Simulation summary

r2SCAN run on tetragonal Pb2HfZrO6 in P4mm, tetragonal, (110) in-plane biaxial strain of +1.6% finished: V/N = 14.7 Å³ per atom
r2SCAN run on monoclinic Ta5NbC6 in C2/m, monoclinic, +0.8% [100] uniaxial strain finished: V/N = 11.2 Å³ per atom
RPBE run on monoclinic ZrTiSiGe in Pm, monoclinic finished: V/N = 17.5 Å³ per atom
SevenNet-l3i5 (machine-learned potential) run on CsCl-type CoFe finished: V/N = 11.5 Å³ per atom; vs measured: volume 11.66 Å³/atom (diffraction)